Zn4Be12PoSe15 in Cm by r2SCANh => calculated electronic band gap 2.75 eV
silver pyrotungstate in Fd-3m by r2SCAN+U => calculated electronic band gap 0.00 eV
LaCrN3 in C2/c by MS2 => calculated electronic band gap 1.59 eV
KCu5Si3 in Cmcm by DFT (PBEsol) => calculated electronic band gap 0.00 eV
Ti16Ni48C in Fm-3m, spin-restricted by DFT (r2SCAN) => calculated electronic band gap 0.00 eV
Mn4Al5Si3 in Cm by DFT (r2SCAN) => calculated electronic band gap 0.00 eV
La6MgAl3AsSe13 in P3 by hybrid DFT (HSE06) => calculated electronic band gap 2.43 eV
Na2LiY2B3N6 in Pn-3m by DFT (r2SCAN) => calculated electronic band gap 2.69 eV
3R-CuRhO2 by DD-r2SCANH with spin-orbit coupling => calculated electronic band gap 1.89 eV [experimental value: optical gap 1.9 eV (roughly, at an unstated temperature, by diffuse reflectance, on a powder)]
RbMnAs in P4/nmm by r2SCAN+rVV10 => calculated electronic band gap 1.17 eV
Ag8Ru8O27 in P-4m2 by DFT (r2SCAN) => calculated electronic band gap 0.00 eV
K2Ba5Pt4Zn4C12 in P-3m1 by r2SCAN+rVV10 => calculated electronic band gap 0.00 eV
skutterudite Sn3Ir2Se3 in R-3 by hybrid DFT (HSE06) => calculated electronic band gap 1.13 eV
Mg5Cd3Hf4O16 in C2 by hybrid DFT (HSE06) => calculated electronic band gap 4.81 eV
Zr2CuAu3In2 in P-4m2 by hybrid DFT (HSE06) => calculated electronic band gap 0.00 eV
chalcopyrite AgGaSe2 in I-42d by hybrid DFT (HSE06) => calculated electronic band gap 1.40 eV [experimental value: band gap 1.83 eV (chalcopyrite, 300 K)]